First-principles data

With r2SCAN meta-GGA, we obtain for zircon-type ScVO$_{4}$ [I4$_{1}$/amd] a high-frequency dielectric constant ε$_{∞}$ (r2SCAN) of 4.68. Calculations on double perovskite Ba2CoMoO6 with r2SCAN+U (on a learned potential's structures, which DFT didn't relax again where its forces were small, with any size correction from that potential's own relaxations) (remark: here with no correction for the supercell's size) yield a copper interstitial migration energy along the most favorable pathway of 0.149 eV. With r2SCAN meta-GGA, we obtain for the (110) surface of Ta2Be3 [Cmcm] a surface formation energy of 3.0 J/m². With HSE06 hybrid DFT, we obtain for AlSbO$_{3}$ [R-3] a calculated direct gap E$_{g}$^dir of 4.67 eV and a calculated E$_{g}$^SOC of 3.85 eV. Calculations on ZrSnNb2(PO4)6 [R3] with r2SCANh yield a formation energy per atom of -2.6 eV/atom. With r2SCAN meta-GGA, we obtain for ZrSnO$_{4}$ [P2/c] a STH binding energy of 0.727 eV and a position of the hole polaron level relative to the valence band edge of 1.92 eV. With r2SCAN meta-GGA, we obtain for Th5Ge3 [P63/mcm] a surface energy of the most stable facet and termination of 1.10 J/m² and a work function Φ for the most stable facet and termination of 3.23 eV. With r2SCAN+U, we obtain for BaMn(CO3)F2 [P63/m] an elastic shear modulus of 33 GPa and an elastic modulus (E) of 85 GPa. Calculations on Al$_{6}$C$_{3}$N$_{2}$ [R-3m] with r2SCAN meta-GGA yield an atomic volume of 11 Å³ per atom. Measurements on Al6C3N2 (R-3m) find a volume of 11.08 Å³/atom (diffraction). With HSE06 hybrid DFT, we obtain for Ba$_{3}$AlSb$_{3}$ [Cmce] a calculated electronic band gap of 1.0 eV. Calculations on a Pb$_{15}$VS$_{48}$(010) slab [P1] with r2SCAN+rVV10 (remark: may be polar) yield a surface formation energy of 0.2 J/m². Calculations on YGeTe$_{3}$ [P2$_{1}$/m] with r2SCAN+rVV10 yield an atomic volume of 32 Å³ per atom. Calculations on Hf$_{36}$C$_{30}$N [C2/m] (nonmagnetic calculation) with r2SCAN meta-GGA yield an atomic volume of 13 Å³ per atom. Calculations on Sc$_{15}$IrW$_{16}$N$_{48}$ [P1] with r2SCAN meta-GGA yield an atomic volume of 12 Å³ per atom. Calculations on a MnFeCo$_{2}$(112) slab [P4/mmm] with r2SCAN meta-GGA yield a workfunction of 4.1 eV. Calculations on Zn$_{3}$Te$_{2}$Se [Cc] with HSE06 hybrid DFT yield a calculated electronic band gap of 2.1 eV. Calculations on Ag$_{2}$CuSbSe$_{4}$ [I-42m] with r2SCAN+rVV10 yield a density ρ of 5.88 g/cm^3, a ΔE vs. competing phases of 58 meV per atom, an atomisation energy per atom of 3.14 eV/atom and a total density of states (TDOS) at E$_{F}$ of 0.12 per eV per atom. Calculations on Ba$_{3}$Zn$_{6}$Si$_{4}$TeO$_{20}$ [C2/m] with r2SCAN meta-GGA yield a magnetization M of 0.0 Bohr magnetons per atom. Calculations on Ra$_{12}$CaAu$_{7}$ [R-3] with r2SCAN meta-GGA yield a K$_{0}$ of 14 GPa. Calculations on a La$_{2}$NiRh$_{2}$(131) slab [Cmce] with RPBE yield a RPBE molecular adsorption energy of N$_{2}$ of -0.58 eV. With r2SCAN meta-GGA, we obtain for CuCd$_{2}$GaSe$_{4}$ [I-42m] a density ρ of 5.56 g/cm^3, a ΔE vs. competing phases of 22 meV per atom and an atomisation energy per atom of 3.02 eV/atom. With r2SCAN meta-GGA, we obtain for HfPd$_{5}$Ge [P4/mmm] a K$_{0}$ of 177 GPa. Calculations on Co$_{8}$Si$_{31}$B [Pmm2] (nonmagnetic calculation) with r2SCAN meta-GGA yield an atomic volume of 14 Å³ per atom. With r2SCAN meta-GGA, we obtain for Cs$_{6}$OBr$_{4}$ [R-3c] a magnetization M of 0.0 Bohr magnetons per atom.